Q: What does PBE give for an atomically thin sheet of ReSSe?
A: The DOS within ~0.2 eV of EF is 0.714 states/eV per atom.

Q: What does PBEsol give for hexagonal ReB2 (P63/mmc) (+2% uniaxial strain along [1-100], other dimensions held)?
A: The DOS within ~0.2 eV of EF is 0.212 states/eV per atom, the strain-induced change in total energy is 7.141 meV atom⁻¹ and the uniaxial normal stress (compression negative) is 12.48 GPa.

Q: What does MS2 give for hexagonal NaSb (P63/mmc)?
A: The DOS within ~0.2 eV of EF is 0.705 states/eV per atom.

Q: What does PBEsol give for KNaBiNbO6 (Pmmm) (remark: doubtful)?
A: The DOS within ~0.2 eV of EF is 0.177 states/eV per atom.

Q: What does PBEsol give for cubic RhGe (Pm-3m)?
A: The DOS within ~0.2 eV of EF is 1.183 states/eV per atom and the ⟨vF⟩ is 3.502 10⁵ m/s.

Task: estimate the r2SCAN result for GdPtHgMg (F-43m) (on the lattice of GdPtHgCd).
Answer: DOS within ~0.2 eV of EF 0.565 states/eV per atom, ⟨vF⟩ 7.208 10⁵ m/s, spin polarisation of the electronic states near the Fermi level -0.78 % and max. atomic spin moment ms 7.095 μB

Q: What does PBE give for orthorhombic ScYSb4 (Amm2) ((100) plane strained biaxially by -1.2%)?
A: The DOS within ~0.2 eV of EF is 0.567 states/eV per atom.

Q: What does PBE give for MoSi2-type AlCr2 (+2% [110] uniaxial strain, lateral dimensions fixed)?
A: The DOS within ~0.2 eV of EF is 0.886 states/eV per atom, the ⟨vF⟩ is 2.608 10⁵ m/s, the strain-induced change in total energy is 5.116 meV atom⁻¹ and the uniaxial normal stress (compression negative) is 6.684 GPa.

Task: estimate the RPBE result for Heusler SnMnNi2 (Fm-3m).
Answer: DOS within ~0.2 eV of EF 0.640 states/eV per atom, ⟨vF⟩ 4.616 10⁵ m/s, spin polarisation of the electronic states near the Fermi level -25.99 % and max. atomic spin moment ms 3.527 μB

Task: estimate the r2SCAN result for trigonal Mo2WHfN4 (P3m1) (under 5 GPa).
Answer: DOS within ~0.2 eV of EF 0.340 states/eV per atom

Task: estimate the AM05 result for tetragonal ThSbSe (P4/nmm).
Answer: DOS within ~0.2 eV of EF 0.425 states/eV per atom

Task: estimate the PBE result for cubic InLi3 (Fm-3m) (fixed Li3Hg cell).
Answer: DOS within ~0.2 eV of EF 0.380 states/eV per atom and ⟨vF⟩ 8.726 10⁵ m/s

Q: What does PBEsol give for rhombohedral TaC (R3m)?
A: The DOS within ~0.2 eV of EF is 0.455 states/eV per atom.

Task: estimate the PBEsol result for hexagonal CrLaGe3 (P63/mmc) (-3% (0001) biaxial strain, out-of-plane dimension fixed).
Answer: DOS within ~0.2 eV of EF 0.355 states/eV per atom, spin polarisation of the electronic states near the Fermi level -64.27 %, max. atomic spin moment ms 1.296 μB, strain-induced change in total energy 33.96 meV atom⁻¹ and mean biaxial stress (tension positive) -10.48 GPa
Measurements on unstrained CrLaGe3 (hexagonal BaNiO3-type, P63/mmc) find an ordered moment of 1.22 μB (for Cr, neutron diffraction).

Q: What does PBEsol give for tetragonal Bi2MnCa (P4/nmm) (+3.6% (100) biaxial strain, out-of-plane dimension fixed)?
A: The DOS within ~0.2 eV of EF is 0.335 states/eV per atom, the max. atomic spin moment ms is 3.740 μB and the mean biaxial stress (tension positive) is 2.741 GPa.
Measurements on unstrained Bi2MnCa (P4/nmm) find an ordered moment of 3.73 μB (for Mn, 10 K, neutron powder diffraction).

Task: estimate the rev-vdW-DF2 result for orthorhombic Cr2OTeBr2 (Pmm2).
Answer: DOS within ~0.2 eV of EF 0.593 states/eV per atom, spin polarisation of the electronic states near the Fermi level 89.47 % and max. atomic spin moment ms 3.523 μB